Calculated properties

Q: What does DFT-HSE06 give for Cs3TaS4 in P213?
A: The average volume per atom is 38.0 Å3/atom.
As measured, Cs3TaS4 (Pnma) has a volume of 35.46 Å³/atom (153 K, diffraction).

Task: estimate the r2SCAN+rVV10 result for 1T-NbTe2 in P-3m1 (no spin).
Answer: average volume per atom 27.1 Å3/atom
As measured, NbTe2 (C2/m) has a volume of 26.20 Å³/atom (diffraction).

Task: estimate the vdW-DF-cx result for 2H-LiNbSe2 in P63/mmc.
Answer: average volume per atom 17.9 Å3/atom

Q: What does DFT-PBE give for D023 ZrAl3?
A: The average volume per atom is 17.5 Å3/atom.
When it is measured, the volume is 17.28 Å³/atom (diffraction).

Task: estimate the DFT-PBE result for AgSeS2 in C2 (spin-unpolarized).
Answer: average volume per atom 26.3 Å3/atom

Task: estimate the DFT-PBE result for GdS2 in P21/c.
Answer: average volume per atom 20.8 Å3/atom

Q: What does r2SCAN+U give for Cs3Zn2CoF9 in R-3m?
A: The average volume per atom is 16.5 Å3/atom.

Q: What does r2SCAN+rVV10 give for CsNaZrS3 in Cmcm?
A: The average volume per atom is 28.4 Å3/atom.

Q: What does DFT-r2SCAN give for Mg2HfSe4 in Imma?
A: The average volume per atom is 24.8 Å3/atom.

Q: What does HSE06+D3 give for CsTlO2 in P63/mmc?
A: The average volume per atom is 17.4 Å3/atom.

Task: estimate the DFT-PBE result for Li2SO4 in I-42d.
Answer: average volume per atom 11.0 Å3/atom
Experiment gives Li2SO4 (P21/c) a volume of 11.70 Å³/atom (diffraction).

Task: estimate the r2SCAN+rVV10 result for KTcCl3 in C2/c.
Answer: average volume per atom 24.6 Å3/atom

Q: What does r2SCAN+U give for RbBiV2O6 in P4/mmm?
A: The average volume per atom is 15.0 Å3/atom.

Task: estimate the DFT-r2SCAN result for full-Heusler Co2ZrGa in Fm-3m.
Answer: average volume per atom 13.9 Å3/atom

Task: estimate the r2SCAN+rVV10 result for CsK5As2 in P3m1.
Answer: average volume per atom 38.2 Å3/atom

Q: What does DFT-PBE give for PuVB4 in Cmmm?
A: The average volume per atom is 10.1 Å3/atom.

Q: What does DFT-HSE06 give for NaAg3Bi2O6 in C2?
A: The average volume per atom is 16.8 Å3/atom.

Q: What does DFT-HSE06 give for RbPbGaO4 in I-4?
A: The average volume per atom is 19.7 Å3/atom.

Task: estimate the r2SCAN+U result for kutnohorite CaMn(CO3)2.
Answer: average volume per atom 11.2 Å3/atom

Q: What does DFT-r2SCAN give for Na2ZnO2 in Ibam?
A: The average volume per atom is 13.1 Å3/atom.

Q: What does r2SCAN+U give for CuVF7 in Cmcm?
A: The average volume per atom is 13.9 Å3/atom.

Q: What does DFT-r2SCAN give for LiInPb2 in P2/m?
A: The average volume per atom is 26.8 Å3/atom.

Task: estimate the DFT-r2SCAN result for V2O5 in I213.
Answer: average volume per atom 29.0 Å3/atom
In experiments on V2O5 (Pmmn), the volume is 12.91 Å³/atom (diffraction).

Q: What does DFT-r2SCAN give for W3O8Cl2 in P6mm?
A: The average volume per atom is 23.1 Å3/atom.